Task: estimate the PBEsol result for YCuTe2 (P3m1).
Answer: theoretical band gap 0.39 eV
When YCuTe2 (low-temperature trigonal, P-3m1) is measured, the band gap is 0.6 eV (ceramic).

Q: What does PBEsol give for the (11-20) surface of GaAlO3 (R3m) (t_film = 10.8 Å)?
A: The theoretical band gap is 2.27 eV.
Experimentally, GaAlO3 (alloy, R-3c) has a band gap of 6.45 eV (film, XPS energy-loss onset).